Task: estimate the DFT-PBEsol result for an As dopant on a Se site in trigonal HgCdSSe in P3m1, #156 (substitution level 1/9) (remark: doubtful).
Answer: total magnetization of the cell 0.468 μ_B and maximum atom-resolved spin moment 0.067 μ_B

Q: What does DFT-PBEsol give for an In dopant on an Al site in C15 Al$_2$Ca (substitution level 1/16)?
A: The N(E) within ~0.4 eV of E$_F$ is 0.510 states/eV per atom.

Task: estimate the MACE-MPA-0 (machine-learned potential) result for a neutral vacant Ta site in cubic TaZrBa$_2$O$_6$ in Fm-3m, #225 (40-atom supercell, referenced to the pure elements).
Answer: defect formation enthalpy ΔH$_f$ 3.97 eV

Q: What does DFT-PBEsol give for tetragonal PbSn$_3$Se$_3$S in P4/mmm, #123?
A: The polycrystalline shear modulus in the Voigt-Reuss-Hill approximation is 30.60 GPa, the aggregate Young's modulus Y (VRH) is 78.08 GPa, the highest zone-center phonon frequency of the computed cell is 126.4 cm^-1, the Hill-averaged Poisson ratio is 0.276, the longitudinal wave velocity of the polycrystalline aggregate is 3.869 km s⁻¹ and the isotropic aggregate V$_S$ is 2.152 km s⁻¹.

Task: estimate the MACE-MPA-0 (machine-learned potential) result for monoclinic Zn$_2$GeSiN$_4$ in Pc, #7.
Answer: heat of formation -0.54 eV atom⁻¹

Q: What does PBE0@PBE give for the monoclinic SnCdLa$_2$O$_6$ (001) surface in P2$_1$/c, #14 (9.0 Å thick film)?
A: The IP is 6.97 eV.

Q: What does DFT-r2SCAN give for the monoclinic InSc$_2$Y$_2$N$_5$ (100) surface in C2/m, #12 (4.8 Å thick film)?
A: The work function φ is 3.78 eV.

Task: estimate the DFT-PBEsol result for the (10-10) surface of PtPb in P63/mmc (14.9 Å film).
Answer: work function φ 4.14 eV

Q: What does PET-OMat-S (machine-learned potential) give for triclinic Sn$_2$Hf$_2$TeS$_3$Se$_4$ in P1, #1?
A: The polycrystalline shear modulus in the Voigt-Reuss-Hill approximation is 5.51 GPa, the aggregate Young's modulus Y (VRH) is 13.60 GPa, the highest zone-center phonon frequency of the computed cell is 350.3 cm^-1, the mixing enthalpy with respect to C2 HfSnS$_2$Se$_2$ and C2 HfSnTe$_2$Se$_2$ is 3.886 meV atom⁻¹, the Hill-averaged Poisson ratio is 0.234 and the longitudinal wave velocity of the polycrystalline aggregate is 1.866 km s⁻¹.

Q: What does DFT-r2SCAN give for tetragonal Os$_2$LaSi$_2$ in I4/mmm, #139?
A: The lattice parameter a is 4.239 Å, the c is 9.997 Å, the ρ$_{calc}$ is 10.64 g/cc, the average nearest-neighbour interatomic distance is 2.572 Å and the minimum nearest-neighbour distance is 2.396 Å.
Experimentally, Os2LaSi2 (I4/mmm) has a = 4.199 Å.

Task: estimate the DFT-PBEsol result for a neutral Si antisite on the Ge site (next to 3 Ge and 1 Pb) in trigonal PbSiGe$_2$ in P3m1, #156 (32-atom supercell, referenced to the pure elements) (remark: doubtful).
Answer: defect formation enthalpy ΔH$_f$ 0.22 eV

Q: What does r²SCAN+rVV10 give for a sheet of W2S3Se in Cm (1 layer) (remark: doubtful)?
A: The EA is 4.00 eV.

Q: What does PBE+D4 give for wurtzite ZnS in P63mc (remark: doubtful: it includes the strain energy of another functional's geometry)?
A: The heat of formation is -0.90 eV atom⁻¹.
Experiment gives ZnS (F-43m) a formation enthalpy of -206.1 kJ/mol.

Task: estimate the DFT (LDA) result for monoclinic NiCo$_2$Si$_6$ in C2/m, #12.
Answer: N(E) within ~0.4 eV of E$_F$ 0.257 states/eV per atom

Q: What does DFT-PBE give for monoclinic Bi$_4$LaMg$_4$Na in P2/m, #10?
A: The B$_0$ is 35 GPa.

Task: estimate the DFT-PBEsol result for a sheet of In3Al3Se4Te2.
Answer: m$_e$* 0.24 m_0

Q: What does GLLB-SC give for a two-dimensional crystal of PtSnS$_4$?
A: The computed band gap is 2.12 eV.

Q: What does DFT-PBEsol give for La2InGa11 in Cm?
A: The heat of formation is -0.39 eV atom⁻¹.

Q: What does PBE+D3(BJ) give for a two-dimensional crystal of rhombohedral InSe in R3m, #160 (layer number N = 1)?
A: The average nearest-neighbour interatomic distance is 2.656 Å, the z$_{max}$ − z$_{min}$ of the atomic positions is 5.384 Å and the lattice parameter a is 4.013 Å.

Task: estimate the PBE+D3 result for rhombohedral BiSbTe$_3$ in R3m, #160 (remark: doubtful: the gap is so narrow that the bands may be crossed or inverted).
Answer: computed band gap 0.07 eV

Task: estimate the PBE+D3(BJ) result for a two-dimensional crystal of Si$_2$AsP (remark: doubtful: it includes the strain energy of another functional's geometry).
Answer: mixing enthalpy ΔH$_{mix}$ with respect to SiP and SiAs in the same 2D structure 4.255 meV atom⁻¹

Q: What does DFT-PBE give for monoclinic Ga$_2$CaC$_2$ in P2/m, #10?
A: The heat of formation is 0.53 eV atom⁻¹.

Task: estimate the PET-OMat-S (machine-learned potential) result for the ThCr2Si2-type Ir$_2$CeSi$_2$ (100) surface (6.1 Å thick film).
Answer: surface formation energy 1.78 J/m²

Task: estimate the HSE06@PBE result for the (010) surface of SrF2 in Pnma (7.5 Å film).
Answer: EA 0.95 eV

Q: What does MACE-MPA-0 (machine-learned potential) give for monoclinic NbYO$_4$ in P2$_1$, #4?
A: The lowest ω$_{opt}$(Γ) (< 0 if imaginary) is 95.27 cm^-1.

Task: estimate the SevenNet-0 (machine-learned potential) result for monoclinic InScSi$_2$O$_7$ in C2, #5.
Answer: heat of formation -2.74 eV atom⁻¹

Task: estimate the DFT-r2SCAN result for an O dopant on a N site in hexagonal Na$_2$NBr in P-6m2, #187 (substitution level 1/8).
Answer: N(E) within ~0.4 eV of E$_F$ 0.318 states/eV per atom

Task: estimate the DFT-PBE result for Ge3SiO8 in P2/m.
Answer: elastic Debye temperature θ$_D$ 781.9 K

Q: What does AM05 give for MoCoSi in F-43m?
A: The maximum atom-resolved spin moment is 0.329 μ_B.

Task: estimate the HSE06@PBE result for orthorhombic LiO$_4$Cl in Cmcm, #63.
Answer: computed band gap 7.96 eV

Task: estimate the MACE-MPA-0 (machine-learned potential) result for a two-dimensional crystal of SnGeBiSb$_3$Se$_8$.
Answer: heat of formation -0.29 eV atom⁻¹

Task: estimate the r²SCAN+rVV10 result for orthorhombic MoTa$_2$Si$_6$ in C222, #21.
Answer: N(E) within ~0.2 eV of E$_F$ 0.284 states/eV per atom